Within PBE, Mg4MnO5 in R-3m (-0.8% uniaxial strain along [0001]) is found to have a maximum spin magnetic moment on a single atom of 4.433 Bohr magnetons, an energy difference ΔE with respect to the unstrained lattice of 0.639 meV atom⁻¹ and an axial stress under uniaxial loading (tensile positive) of -2.331 GPa.

AsCoO$_{4}$Rb in Pna2$_{1}$, No. 33 was studied in r2SCAN, where its maximum spin magnetic moment on a single atom equals 2.650 Bohr magnetons.

Within LDA, rhombohedral BiFeO$_{3}$ is found to have a maximum spin magnetic moment on a single atom of 3.523 Bohr magnetons. In experiments on it, the ordered moment is 3.9 μB (for Fe, give or take 0.2, including the spin that spreads onto neighbouring oxygen, at 5 K, by inelastic neutron scattering, on a single crystal).

CaO$_{6}$Ru$_{2}$Sr in P4/mmm, No. 123 was studied in SCAN, where its maximum spin magnetic moment on a single atom equals 1.417 Bohr magnetons.

GeMn$_{2}$MoO$_{7}$ in Cm, No. 8 (-3% biaxial strain in the (001) plane) was studied in PBE+U, where its maximum spin magnetic moment on a single atom equals 4.553 Bohr magnetons.

Within PBE+U, EuPZn in P6$_{3}$/mmc, No. 194 is found to have a maximum spin magnetic moment on a single atom of 6.740 Bohr magnetons.

CaMnSnO4 in Imma (+2% uniaxial strain along [100]) was studied in PBE, where its maximum spin magnetic moment on a single atom equals 4.434 Bohr magnetons, its energy difference ΔE with respect to the unstrained lattice equals 2.155 meV atom⁻¹ and its axial stress under uniaxial loading (tensile positive) equals 2.497 GPa.

Within PBE+U, Cr$_{2}$LaLuO$_{6}$ in Pmc2$_{1}$, No. 26 is found to have a maximum spin magnetic moment on a single atom of 2.880 Bohr magnetons.

Within r2SCAN, Co$_{2}$O$_{4}$Si in P2$_{1}$/c, No. 14 is found to have a maximum spin magnetic moment on a single atom of 2.710 Bohr magnetons. Experiment gives Co2O4Si (olivine, Pnma) an ordered moment of 3.86 μB (single crystal, for Co, 2.5 K, Co1 site (0,0,0), total moment, single-crystal neutron diffraction).

Ba$_{2}$LaO$_{6}$Ru in R$\bar{3}$, No. 148 was studied in r2SCAN, where its maximum spin magnetic moment on a single atom equals 2.099 Bohr magnetons. Experimentally, Ba2LaO6Ru (P-1) has an ordered moment of 1.96 μB (powder, for Ru, neutron diffraction).

Within PBE, NbNiP in Pnma, No. 62 is found to have a maximum spin magnetic moment on a single atom of 0.000 Bohr magnetons.

Within r2SCAN, CrK$_{3}$NiO$_{4}$ in Cmcm, No. 63 is found to have a maximum spin magnetic moment on a single atom of 2.960 Bohr magnetons.

Eu$_{3}$FeO in Pm$\bar{3}$m, No. 221 (on the lattice of Eu3GaO) was studied in PBE, where its maximum spin magnetic moment on a single atom equals 6.522 Bohr magnetons.

HgNi3OF6 in Cmc21 was studied in r2SCAN, where its maximum spin magnetic moment on a single atom equals 1.750 Bohr magnetons.

IrSi$_{2}$Tb in Immm, No. 71 (-1% uniaxial strain along [100]) was studied in PBE, where its maximum spin magnetic moment on a single atom equals 5.957 Bohr magnetons, its energy difference ΔE with respect to the unstrained lattice equals 0.880 meV atom⁻¹ and its axial stress under uniaxial loading (tensile positive) equals -1.575 GPa.

Within r2SCAN, F$_{7}$Li$_{3}$Mn in R3m, No. 160 is found to have a maximum spin magnetic moment on a single atom of 2.820 Bohr magnetons.